According to HSE06, Ba3Y in P-6m2, no. 187 has a cell volume per atom of 53.4 Å³/atom.
When unstrained PtIn2 (Fm-3m) is measured, the volume is 21.37 Å³/atom (diffraction). According to r2SCAN-L, PtIn2 in Fm-3m (-2.4% biaxial strain in the (111) plane) has a cell volume per atom of 21.9 Å³/atom.
At the HSE06 level, AgHg2GaSe4 in I-42m, no. 121 shows a cell volume per atom of 27.3 Å³/atom.
According to PBEsol0, Na2Ga2S2TeSe in Pm, no. 6 has a cell volume per atom of 26.8 Å³/atom.
According to LDA, Sc4PAsBi2 in P2/m, no. 10 has a cell volume per atom of 21.6 Å³/atom.
At the B1WC level, TaP in I41md (-2.4% uniaxial strain along [110]) shows a cell volume per atom of 15.1 Å³/atom.
According to PET-MAD-S 1.6 (machine-learned potential), La3YPSbBi2 in Pm, no. 6 has a cell volume per atom of 32.6 Å³/atom.
At the HSEsol level, AgCu8 in I4/mmm, no. 139 shows a cell volume per atom of 12.1 Å³/atom.